compound & symmetry & system & functional & remark & theoretical band gap [eV] & measured \\
\hline
SnPtS$_{3}$Se & P3m1 & - & HSE06@PBE & - & 1.20 & - \\
Sr$_{2}$AlNbO$_{6}$ & P4/mmm & - & HSE06@PBE & - & 2.49 & - \\
wurtzite BeTe & - & - & GW (G₀W₀@PBE) & - & 3.01 & BeTe (zinc blende, F-43m): band gap 2.8 eV (300 K, indirect, optical reflection) \\
CrSbO$_{4}$ & Cmcm & - & GGA-PBE & not the ground state; doubtful: the gap is so narrow that the bands may be crossed or inverted & 0.13 & - \\
HfTiCl$_{8}$ & P2 & - & HSE & - & 3.65 & - \\
SnGeSi$_{12}$ & R3m & (0001) plane strained biaxially by +1.5% & GGA-PBEsol & - & 0.00 & - \\
CaTiO$_{3}$ & R3m & - & rSCAN & - & 2.87 & CaTiO3 (Pnma): band gap 3.4 eV (ceramic, approximate) \\
CoNiF$_{4}$ & Cmmm & sheared by +2.4% between the [001] and [010] axes & GGA-PBE & - & 0.51 & - \\
CdHgZn$_{3}$S$_{5}$ & R3m & - & DFT-LDA & - & 0.61 & - \\
Pb2BiNbO6 & P4/mmm & on the lattice of Ba2BiNbO6 & r²SCAN & - & 0.00 & - \\
CaAl$_{2}$ & P6/mmm & relaxed from P-3m1 & vdW-DF-cx & - & 0.00 & - \\
Si$_{2}$GeO$_{6}$ & C222 & +2% (010) biaxial strain, out-of-plane dimension fixed & PBE+D3(BJ) & - & 4.16 & - \\
SnSiC2 & P3m1 & - & GGA-PBE & - & 1.25 & - \\
K2TiMoO6 & No. 38 & - & PW91 & - & 0.56 & - \\
double perovskite Ba$_{2}$YNbO$_{6}$ & - & uniaxial strain ε = +1.5% along [111] & HSE06@PBE & - & 4.77 & unstrained Ba2YNbO6 (Fm-3m): band gap 3.8 eV (powder, diffuse reflectance) \\
Ba2TiSnO6 & Pmm2 & - & GW (G₀W₀@PBE) & - & 3.16 & - \\
ScGaN2 & Pna21 & on the lattice of ScAlN2 & HSE & - & 4.46 & - \\
MoReS$_{2}$Se$_{2}$ & Cm & (100) plane strained biaxially by +3% & PBE+D3(BJ) & - & 0.00 & - \\
GaSc$_{3}$N$_{4}$ & Pmm2 & at p = 8 GPa & GGA-PBEsol & - & 1.01 & - \\
Ba$_{2}$ZrTiO$_{6}$ & Fm-3m & (110) plane strained biaxially by -1.6% & HSE & - & 3.88 & unstrained Ba2ZrTiO6 (alloy, Pm-3m): band gap 3.3 eV (diffuse reflectance) \\
Al$_{7}$P$_{3}$As$_{4}$ & C2 & (001) plane strained biaxially by -2% & GGA-PBE & - & 1.30 & - \\
hR3-CaSi$_{2}$ & - & (0001) plane strained biaxially by +2.4% & GGA-PBE & - & 0.00 & unstrained CaSi2 (3-layer polytype, R-3m): band gap 0 eV (metallic, no gap) \\
CuAlSiSe4 & I-4 & +1.5% biaxial strain in the (001) plane & B3LYP & - & 3.07 & - \\
double perovskite Sr$_{2}$MgWO$_{6}$ & I4/m & uniaxial strain ε = +1.6% along [001] & GGA-PBEsol & - & 3.04 & unstrained Sr2MgWO6 (I4/m): optical gap 3.6 eV (onset of absorption, approximate) \\
GaAlN2 & P3m1 & -0.75% biaxial strain in the (11-20) plane & HSE06@PBE & - & 4.06 & - \\
Ag3Cu2NiSn2 & Pm & - & GGA-PBEsol & - & 0.00 & - \\
Ta$_{2}$NbVO$_{10}$ & Pm & - & SCAN & - & 1.77 & - \\
In$_{3}$AlO$_{6}$ & R3 & (0001) plane strained biaxially by +0.8% & HSE06@PBE & - & 3.44 & - \\
SnGeSb$_{2}$Te$_{5}$ & Cm & uniaxial strain ε = +1% along [001] & HSE03 & - & 0.00 & - \\
GaAl$_{2}$BP$_{4}$ & P3m1 & - & GGA-PBEsol & - & 0.75 & - \\
RbLiMgF$_{4}$ & P4/mmm & - & GW (G₀W₀@PBE) & - & 9.40 & - \\
LiAgTa$_{2}$O$_{6}$ & R3 & - & MS2 & - & 2.25 & - \\